Computed values

compound	symmetry	system	functional	result	expt.
Pd4Ni3	R-3m	+2% biaxial strain parallel to (0001)	DFT (PBEsol)	volume 13.3 Å³/atom	-
simple cubic Ge	Pm-3m	-	DFT (r2SCAN)	volume 19.2 Å³/atom	Ge (Fd-3m): volume = 22.63 Å³/atom (diffraction)
RbAgI2	P-3m1	at p = 3 GPa	hybrid DFT (HSE06)	calculated Eg 3.56 eV	-
MgCaCl4	-	sheet	DFT (PBEsol)	average nearest-neighbor distance 2.560 Å; height difference Δz between the highest and lowest atoms 2.929 Å; unit-cell edge length a 3.817 Å; b-axis lattice constant 13.31 Å; mean Ca-site bond distance (CN = 6) 2.706 Å	-
Zr2GeSi3	C2	same cell size and shape as Ti2GeSi3	DFT (r2SCAN)	average nearest-neighbor distance 2.542 Å; mean Zr-site bond distance (CN = 10) 2.707 Å	-
AgYO2	P63/mmc	-1% biaxial strain in the (11-20) plane	HSE06@PBE	calculated minimum direct energy gap 4.344 eV	-
Mn3FeNi12	P4/mmm	+3% biaxial strain parallel to (001)	DFT (LDA)	total magnetic moment per atom 1.07 μ_B/atom	-
WSiC2	P3m1	(10-10) biaxial strain, ε∥ = +2.4%, ε⊥ = 0	DFT (PBEsol)	density of states within about 0.2 eV of the Fermi energy 0.365 states/eV per atom	-
wurtzite MgTe	-	at p = 4 GPa	DFT (LDA)	calculated minimum direct energy gap 2.701 eV	MgTe (β, wurtzite, P63mc) at ambient pressure: band gap = 3.49 eV (direct)
WMo3O12	Pm	-	PBE0@PBE	calculated Eg 3.70 eV	-
W3MoS3Se5	P3m1	-1.2% biaxial strain parallel to (0001)	PBE+D3(BJ)	out-of-plane strain ε⊥ for the (0001) orientation 0.451 %	-
Ba2LaNbS6	C2/m	-0.8% biaxial strain parallel to (001)	PET-OMAD-S (machine-learned potential)	E_strain 0.499 meV atom⁻¹; average in-plane stress (tensile positive) -0.389 GPa	-